Within DFT-PBEsol, the (110) surface of ZrBi (P4/nmm) (11.2 Å film) is found to have a density of states N(E) averaged over approximately E_F ± 0.2 eV of 0.560 states/eV per atom.
The F_i^{×} defect in Cs3IrF6 (C2/m) (30-atom cell, from the pure elements) was studied in SevenNet-l3i5 (machine-learned potential), where its formation energy E_f equals -2.24 eV.
Within DFT-PBEsol, beta-Mg2Si (remark: doubtful: the gap is so narrow that the bands may be crossed or inverted) is found to have a calculated lowest direct bandgap of 1.887 eV. When it is measured, the smallest direct gap is 2.17 eV (roughly, at 77 K, by reflectivity).
Within DFT-r2SCAN, a (100)-oriented NiSi surface (Pmmn) (5.9 Å film) is found to have a WF of 5.00 eV. In the lab, NiSi (Pnma) shows a work function of 4.82 eV.
A sheet of CoTeBr (C2/m) (3 layers) was studied in N12-SX, where its calculated electronic band gap equals 1.58 eV.
Within DFT (LDA), YAuSi (P-62m) is found to have a density of states N(E) averaged over approximately E_F ± 0.2 eV of 0.191 states/eV per atom.
Nb5S4 (I4/m) was studied in DFT-PBEsol, where its bulk modulus equals 148 GPa.
Within DD-PBE0, the Si_N defect (next to 3 Mg and 2 Ta) in Mg2TaN3 (C2/c) (1 in 24) is found to have a calculated electronic gap between occupied and empty levels of 1.112 eV, a total spin moment m_s of the cell of 1 Bohr magnetons and a maximum local spin moment of 0.116 Bohr magnetons.
Within PBEsol+DMFT, Nb2Zr2B3 (C2/m) is found to have a largest lasting magnetic moment of any d shell in the paramagnetic regime of 0.045 Bohr magnetons, an instantaneous d-shell moment (maximum over sites) of 1.662 Bohr magnetons and a quasiparticle mass enhancement of 1.034.
Within DFT (LDA), the P_Se defect (3-fold site) in V2Se3 (P21/m) (1 in 18) (remark: doubtful: it includes the strain energy of another functional's geometry) is found to have a substitution energy of 0.68 eV.
Y16Sc3Al5O36 (P1) was studied in DFT-HSE06 (remark: doubtful: it includes the strain energy of another functional's geometry), where its enthalpy of mixing ΔH_mix from the P21/c end members Y4Al2O9 and Y4Sc2O9 equals 14.71 meV per atom.
The H_i^{×} defect in USiS (P4/nmm) (24-atom cell, from the pure elements) was studied in DFT-HSE06 (remark: doubtful: it includes the strain energy of another functional's geometry), where its formation energy E_f equals 0.12 eV.
Within PET-OMat-S (machine-learned potential), Fe2PtNi (I-4m2) is found to have a cell volume per atom of 12.7 Å^3/atom.
A (10-11) film of Fr2BiF6 (about 8 Å thick (on the ordered crystal's own axes)) was studied in DFT-r2SCAN, where its WF equals 6.27 eV.
The Va_W^{×} defect (site 2 of 2) in VW4Si10 (Fmmm) (45-atom cell) was studied in vdW-DF3-opt2, where its density of states N(E) averaged over approximately E_F ± 0.4 eV equals 0.258 states/eV per atom.
The P_Pd^{×} defect in BaPdCu5P2 (P4/mmm) (36-atom cell, from the pure elements) was studied in TM (remark: doubtful: it includes the strain energy of another functional's geometry), where its formation energy E_f equals -0.40 eV.
a (110)-oriented Li2Ta3N5 surface (C2/m) (7.7 Å film) was studied in SG4, where its density of states N(E) averaged over approximately E_F ± 0.2 eV equals 0.050 states/eV per atom.
a (100)-oriented Ni3Si surface (I4/mmm) (8.7 Å film) was studied in TASK, where its density of states N(E) averaged over approximately E_F ± 0.2 eV equals 0.956 states/eV per atom.
Within HSEsol, the v_Au^{×} defect (7-fold site) in Mg4Au3Bi (R-3m) (32-atom cell) is found to have a density of states N(E) averaged over approximately E_F ± 0.4 eV of 0.240 states/eV per atom.
The (010) surface of MgCd2ZnO4 (C2/m) (6.3 Å film) was studied in r2SCAN+rVV10, where its E_vac − E_VBM equals 5.08 eV.
Within mBEEF, CuNb2Sb3 (P-4m2) is found to have a cell volume per atom of 19.2 Å^3/atom.
Within DFT-HSE06, the (11-20) surface of Mg4CdTe5 (R3m) (4.6 Å film) is found to have a calculated lowest direct bandgap of 3.463 eV.
Within DFT-HSE06, TiRuNiAl (Pmmm) is found to have a density of states N(E) averaged over approximately E_F ± 0.4 eV of 0.505 states/eV per atom.
a (110)-oriented TiTa2C2 surface (C2/c) (13.3 Å film) was studied in DFT-PBEsol, where its specific surface energy equals 3.66 J m⁻².
Within PET-OMat-S (machine-learned potential), LaZrNi4Ga2 (P-6m2) is found to have a bulk modulus of 104 GPa.
a (100)-oriented CeOsSi3 surface (I4mm) (10.4 Å film) was studied in mBEEF (remark: doubtful: it includes the strain energy of another functional's geometry), where its specific surface energy equals 1.54 J m⁻².
BaCaScTaO6 (F-43m) was studied in rSCAN (remark: doubtful: the cell and its end members may not have kept one structure), where its enthalpy of mixing ΔH_mix from the Fm-3m end members Ba2ScTaO6 and Ca2ScTaO6 equals 12.88 meV per atom.
Within DSH, the Cu_Ta defect in B-Ta2O5 (C2/c) (1 in 12) is found to have a calculated widest gap in the density of states around E_F of 3.429 eV. As measured, undoped Ta2O5 (phase not stated) has a band gap of 4.0 eV.
Ga3Al5P5As3 (Cm) was studied in DFT-HSE06, where its calculated widest gap in the density of states around E_F equals 2.086 eV and its calculated electronic gap between occupied and empty levels equals 2.086 eV.
The Sb_Se defect in Mg3CdSe4 (P-43m) (1 in 16) was studied in r2SCAN-L, where its calculated widest gap in the density of states around E_F equals 1.120 eV and its calculated electronic gap between occupied and empty levels equals 0.334 eV.
The Zn_Ga defect in LaPt4CuGa2 (R-3m) (1 in 8) was studied in PET-MAD-S 1.6 (machine-learned potential), where its substitution energy equals 0.45 eV.
a (10-11)-oriented Ti2In2N surface (R-3m) (5.4 Å film) was studied in r2SCAN+rVV10, where its WF equals 3.59 eV.